DFT results

## In2GaAs3 (Imm2)
vdW-DF3-opt2 results
formation enthalpy: -0.24 eV per atom

## Ge2Sn3 (R3m), +3% biaxial strain in the (0001) plane
LC-ωPBE results
strain-induced change in total energy: 27.40 meV per atom
average in-plane stress (tensile positive): 4.950 GPa

## HfNbSi2O7 (C2), on the lattice of HfVSi2O7
HSE results
density of states within about 0.4 eV of the Fermi energy: 0.241 states/eV per atom

## Ni6InSn (P-6m2)
GGA-PBEsol results
remark: without LO-TO splitting
highest Γ-point phonon frequency: 274 cm^-1

## Mg4CdZnS6 (P2/m)
GGA-PBEsol results
directionally averaged hole effective mass (harmonic mean): 0.743 m0
G_Hill: 47.56 GPa
VRH-averaged elastic modulus E: 119.5 GPa
Poisson's ratio (Voigt–Reuss–Hill average): 0.256
speed of sound (longitudinal, polycrystalline): 6.279 km/s

## Rh2Ir (Immm)
vdW-DF-cx results
formation enthalpy: -0.02 eV per atom

## BaRh2GaAs (I4mm)
SevenNet-0 (machine-learned potential) results
formation enthalpy: -0.77 eV per atom

## Na2LaScSeS3 (Pm), on the lattice of Na2YScSeS3
PBE0 results
calculated lowest direct band-gap energy E_dir: 3.268 eV

## VPd (P4/nmm)
r²SCAN results
crystallographic density Dx: 9.242 g/cm³
average nearest-neighbor distance: 2.568 Å
lattice constant a: 3.054 Å
c-axis lattice parameter: 6.063 Å
average nearest-neighbor distance at the 14-coordinate V site: 2.787 Å

## Mg3Cd2HgTe6 (P3m1)
PET-MAD-S 1.6 (machine-learned potential) results
atomic volume: 34.6 Å3/atom

## Ca4Cu3AuGa2 (Cm)
GGA-PBEsol results
atomic volume: 20.6 Å3/atom

## LiAg2Al3Te6 (P31m)
LC-ωPBE results
calculated bandgap: 5.14 eV

## TiGe (Pnma)
HSE results
atomic volume: 15.7 Å3/atom

## Cu2VTe4 (P-42m)
rVV10 results
bulk modulus: 25 GPa

## chlorine azide (Cmc2_1), at 8 GPa
r2SCAN+D3(BJ) results
remark: without LO-TO splitting
highest Γ-point phonon frequency: 2214 cm^-1

## IrAl3 (P2/c)
GGA-PBEsol results
resistivity ρ at 300 K: 20.5 μΩ-cm

## Zn6SSe4Te (P3m1)
r2SCAN+rVV10 results
directionally averaged hole effective mass (harmonic mean): 0.325 m0

## Ba3SrNb2O9 (P-3m1), +2% uniaxial strain along [11-20]
r²SCAN results
calculated lowest direct band-gap energy E_dir: 3.439 eV

## LiSbTe2 (P4mm)
PET-OMat-S (machine-learned potential) results
formation enthalpy: -0.43 eV per atom

## FeB-type LaSi (Pnma)
GGA-PBEsol results
density of states within about 0.2 eV of the Fermi energy: 0.882 states/eV per atom

## K2CaZnSTe2 (Cm)
HSE results
calculated lowest direct band-gap energy E_dir: 2.942 eV

## ilmenite-type NaNbO3 (R-3), +1% biaxial strain in the (0001) plane
PBE0 results
calculated lowest direct band-gap energy E_dir: 6.363 eV
lab value: unstrained NaNbO3 (Pbcm): smallest direct gap 4.45 eV (295 K, spectroscopic ellipsometry)

## VPbO2 (R-3m)
GGA-PBEsol results
remark: without LO-TO splitting
highest Γ-point phonon frequency: 473 cm^-1

## TlCu2InCl6 (R-3), at 1 GPa
PET-OMat-S (machine-learned potential) results
remark: without LO-TO splitting
highest Γ-point phonon frequency: 279 cm^-1

## LiRh6Si4 (P-6m2)
r²SCAN results
crystallographic density Dx: 7.966 g/cm³
average nearest-neighbor distance: 2.449 Å
lattice constant a: 6.995 Å
c-axis lattice parameter: 3.624 Å
average nearest-neighbor distance at the 12-coordinate Li site: 2.987 Å

## Nb5Cr (Cmmm)
r²SCAN results
density of states within about 0.2 eV of the Fermi energy: 1.201 states/eV per atom

## Nb3WS8 (C2/m)
r2SCAN+D3(BJ) results
atomic volume: 18.8 Å3/atom

## Pt5InP (P4/mmm)
DFT-LDA results
formation enthalpy: -0.46 eV per atom

## Sb2S2Te (R3m)
DFT-LDA results
directionally averaged hole effective mass (harmonic mean): 0.178 m0

## CaNiPdSi2 (I-4m2)
GGA-PBEsol results
elastic tensor component C33: 193.5 GPa
elastic tensor component C44: 61.94 GPa
Poisson's ratio (Voigt–Reuss–Hill average): 0.307
speed of sound (longitudinal, polycrystalline): 5.864 km/s
polycrystalline transverse sound velocity: 3.097 km/s
θD from the mean sound velocity: 408.8 K

## L10 TiGa (P4/mmm)
r²SCAN results
atomic volume: 15.4 Å3/atom

## InVO4 (Pnc2)
DFT-LDA results
remark: doubtful: it includes the strain energy of another functional's geometry
formation enthalpy: -2.32 eV per atom